DFT results

Crystal & Symmetry & System & experimental value & Theory & Remark & Result \\
\hline
GaAl₂N₃ & P3m1 & at 1.5 GPa & - & PET-OMAD-S (machine-learned potential) & - & volume per atom 11 Å3/atom \\
YInGaAlSb₄ & Pm & - & - & optPBE-vdW & doubtful: the gap is so narrow that the bands may be crossed or inverted & computed electronic band gap 0.1 eV \\
YTi₂N₃ & P-3m1 & - & - & DFT-HSE06 & - & ΔHf -1.7 eV atom⁻¹ \\
rhombohedral Bi2Te3 & R-3m & at 3 GPa & Bi2Te3 (R-3m) at ambient pressure: volume = 33.95 Å³/atom (diffraction) & rVV10 & - & volume per atom 34 Å3/atom \\
K₂BaMoWO₈ & R3m & - & - & WC & doubtful: the cell and its end members may not have kept one structure & energy of mixing ΔE_mix (reference states: K₂BaMo₂O₈ and K₂BaW₂O₈, both in space group R-3m) 0.049 meV/atom \\
AgPS & Pnma & - & - & DFT-r2SCAN & - & a 11.99 Å; b 3.542 Å; length of lattice vector c 5.876 Å; ρ 4.548 g/cm^3; mean NN distance 2.185 Å; shortest P–X distance (X in the first shell) 2.073 Å \\
ScAgSSe & R3m & - & - & LAK & - & ΔHf -1.4 eV atom⁻¹ \\
KNaTl₂O₂ & Cm & - & - & r²SCAN+D3(BJ)-ATM & - & static dielectric constant 10 \\
sphalerite zinc telluride & - & - & volume = 28.22 Å³/atom (diffraction) & DFT-r2SCAN & - & volume per atom 29 Å3/atom \\
Nb₅Ni & Cmmm & at 15 GPa & Nb5Ni (Fd-3m) at ambient pressure: volume = 16.44 Å³/atom (diffraction) & DFT-PBEsol & - & volume per atom 15 Å3/atom \\
TiS₂ (titanium disulphide) & Pbcn & - & TiS2 (P-3m1): band gap = 0.2 eV (approximate, degenerate semiconductor) & DFT-HSE06 & - & computed electronic band gap 1.1 eV \\
Zr₂CO & R-3m & +0.5% uniaxial strain along [0001] & - & AM05 & - & volume per atom 12 Å3/atom \\
Ca₂SeH₂ & P-3m1 & - & - & r²SCAN+D4 & - & volume per atom 19 Å3/atom \\
Y₆AlGaSe₄ & C2/m & +1.5% biaxial strain in the (001) plane & - & LAK & - & DOS near EF (about ±0.4 eV) 0.227 states/eV per atom \\
ZrWS₄ & Cm & - & - & HSE06+D3(BJ) & - & lowest optical phonon frequency at Γ (imaginary shown as negative) 112.5 1/cm \\
TiVB₄ & P6/mmm & 1 + 1 superlattice & - & PBEsol+DMFT & - & computed electronic band gap 0.0 eV \\